DFT results

At the r2SCAN+D3(BJ) level, the InS<sub>2</sub>Te(11-20) surface (R-3m, No. 166) (13.2 Å thin film) shows an electron work function of 4.73 eV.

At the DFT (PBEsol) level, substitutional P on the O site (PO) (next to 1 Nb and 2 Sc) in wolframite-type scandium niobate (P2/c, No. 13) (on 1 of 16 sublattice sites) shows a substitution energy of 7.46 eV.

According to r2SCAN meta-GGA, Al<sub>4</sub>Cr<sub>3</sub> (I4/mmm, No. 139) has a lattice constant a of 2.998 Å and a c-axis length of 20.80 Å.

At the HSE06 hybrid DFT level, α-YSF (P4/nmm) shows a volume of 16.1 Å3/atom. Measurements on YSF (P63/mmc) find a volume of 19.75 Å³/atom (diffraction).

According to HSE06 hybrid DFT, a neutral Be antisite on the Ta site (BeTa) in Be<sub>17</sub>Ta<sub>2</sub> (R-3m, No. 166) (38-atom cell, Ta-rich growth conditions) (remark: doubtful: it includes the strain energy of another functional's geometry) has a defect formation energy of 2.77 eV.

At the PET-MAD-S 1.6 (machine-learned potential) level, AuCuSn (F-43m, No. 216) shows a VRH shear modulus G of 17.63 GPa, an aggregate Young's modulus Y (VRH) of 49.75 GPa, an elastic modulus C<sub>11</sub> of 115.7 GPa, an elastic modulus C<sub>12</sub> of 82.21 GPa, an elastic modulus C<sub>44</sub> of 18.26 GPa and an isotropic Poisson ratio (VRH) of 0.411.

According to r2SCAN meta-GGA, substitutional La on the Lu site (LaLu) in CuLuSi (P6<sub>3</sub>/mmc, No. 194) (on 1 of 8 sublattice sites) has a DOS within ~0.4 eV of E<sub>F</sub> of 0.346 states/eV per atom.

According to HSE06 hybrid DFT, the K2NiF4-type dicalcium silicate(001) surface (11.6 Å thin film) has a calculated minimum direct band gap of 4.531 eV.

At the WC level, a (010) slab of blossite (copper pyrovanadate) (10.2 Å thin film) (remark: not the ground state; doubtful: it includes the strain energy of another functional's geometry) shows a surface energy σ of 0.48 J m⁻².

At the HISS+SOC level, the HgP<sub>2</sub>(11-20) surface (Cm, No. 8) (6.7 Å thin film) (remark: doubtful: the gap is so narrow that the bands may be crossed or inverted) shows a calculated minimum direct band gap of 0.259 eV.

According to HSE06 hybrid DFT, a (001)-oriented film of Fe<sub>2</sub>Pt (≈11 Å thick, Fe → Co substitution at the outermost Fe sites) has a net magnetic moment μ of 2.06 μ_B/atom.

At the DFT-LDA level, substitutional Mo on the Te site (MoTe) (site 2 of 5) in Ga<sub>7</sub>Te<sub>10</sub> (R32, No. 155) (on 1 of 20 sublattice sites) shows a net magnetic moment of the simulation cell (spin only) of 4 μ_B and a largest on-site spin moment of 2.985 μ_B.

At the r2SCAN meta-GGA level, the (100) surface of CuFeSb (P4/nmm) (3.8 Å film) shows a mean nearest-neighbour distance of 2.528 Å, a separation of the film's two opposite outermost atomic planes of 2.992 Å and a minimum nearest-neighbour distance of 2.384 Å.

At the DFT-LDA level, the CuPt<sub>4</sub>(101) surface (I4/m, No. 87) (9.8 Å thin film) shows an electron work function of 5.53 eV.

At the HSE06 hybrid DFT level, the AuI<sub>7</sub>Pb<sub>2</sub>(100) surface (P-1, No. 2) (8.6 Å thin film) shows a surface energy σ of 0.04 J m⁻².

According to v2-sregTM, Mo<sub>6</sub>Nb (C2/m, No. 12) has a DOS within ~0.4 eV of E<sub>F</sub> of 0.563 states/eV per atom.

According to r2SCAN meta-GGA, Heusler-type trimanganese silicide (remark: doubtful: the cells may be in different spin or electronic states, so their differences needn't come from the stated change) has a DOS within ~0.4 eV of E<sub>F</sub> of 0.603 states/eV per atom, a degree of spin polarisation around E<sub>F</sub> of -42.80 % and a largest on-site spin moment of 1.652 μ_B. When it is measured, the ordered moment is 0.2 μB (Heusler type, for Mn, Mn II site, approximate).

According to DFT (PBEsol), substitutional Cd on the In site (CdIn) in In<sub>2</sub>Ti<sub>5</sub> (C2/m, No. 12) (on 1 of 8 sublattice sites) has a substitution energy of 0.59 eV.

According to DFT (PBEsol), S<sub>4</sub>SnV (Imma, No. 74) has a volume of 20.8 Å3/atom.

At the HSE06 hybrid DFT level, the Mn<sub>3</sub>Rh(111) surface (Pm-3m, No. 221) (10.3 Å thin film) shows a DOS within ~0.2 eV of E<sub>F</sub> of 0.404 states/eV per atom, a degree of spin polarisation around E<sub>F</sub> of -23.39 % and a largest on-site spin moment of 3.992 μ_B.

At the DD-r2SCANH level, Ca<sub>4</sub>MgSe<sub>5</sub> (R-3m, No. 166) shows a calculated widest DOS gap near the Fermi level E<sub>F</sub> of 3.527 eV and a calculated occupied-unoccupied gap of 3.527 eV.

At the DFT-LDA level, a neutral Rh-on-Ir antisite in Ca2IrRh3 (R-3m) (24-atom cell) shows a DOS within ~0.4 eV of E<sub>F</sub> of 1.109 states/eV per atom.

At the r2SCAN meta-GGA level, a neutral La antisite on the Cu site (LaCu) (8-fold site) in Cu<sub>4</sub>Ga<sub>6</sub>La (P-6m2, No. 187) (33-site supercell) shows a DOS within ~0.4 eV of E<sub>F</sub> of 0.307 states/eV per atom.

At the HSE06+D3(BJ) level, substitutional Ca on the Sn site (CaSn) in CdI2-type tin diselenide (on 1 of 9 sublattice sites) (remark: doubtful: it includes the strain energy of another functional's geometry) shows a substitution energy of -0.44 eV.

According to DFT (PBEsol), a neutral Ru antisite on the Ni site (RuNi) in Al<sub>5</sub>Ni<sub>4</sub>Ru (P4/m, No. 83) (30-site supercell) has a DOS within ~0.4 eV of E<sub>F</sub> of 0.440 states/eV per atom.

According to r2SCAN+rVV10, an atomically thin sheet of C<sub>6</sub>FeN<sub>6</sub>Pb<sub>2</sub> (P-3, No. 147) (thickness of 2 layers) has a cleavage energy of 0.83 J m⁻².

At the DFT-LDA level, Pb substituting for Zr (15-fold site) in Zr3AlS (Cmcm) (1 in 18) (remark: doubtful: it includes the strain energy of another functional's geometry) shows a substitution energy of 2.17 eV.

According to MACE-MPA-0+D3(BJ) (machine-learned potential), a neutral Se vacancy in Hg3S2Se (Cm) (36-atom cell, from the pure elements) has a defect formation energy of 1.47 eV.

At the SevenNet-0 (machine-learned potential) level, a neutral La antisite on the Sr site (LaSr) in InLa<sub>2</sub>NSr (P4/mmm, No. 123) (30-atom cell, chemical potentials of the pure elements) shows a defect formation energy of -0.51 eV.

At the r2SCAN+SOC level, the Nb<sub>2</sub>Si<sub>2</sub>W(101) surface (P4/mbm, No. 127) (9.3 Å thin film) shows a DOS within ~0.2 eV of E<sub>F</sub> of 0.581 states/eV per atom.

According to PBEsol+DMFT, substitutional Nb on the Ti site (NbTi) (next to 2 Co, 4 Cu and 8 Ti) in CoCuTi<sub>2</sub> (P4mm, No. 99) (on 1 of 16 sublattice sites) has a maximum dynamically screened moment of a d shell in the paramagnetic state of 0.497 μ_B and a largest instantaneous d-shell magnetic moment of 1.784 μ_B.

According to HSE06 hybrid DFT, substitutional As on the Si site (AsSi) (site 3 of 3) in Ir<sub>3</sub>PtSi<sub>4</sub>Y<sub>2</sub> (C222, No. 21) (on 1 of 12 sublattice sites) has a substitution energy of 0.72 eV.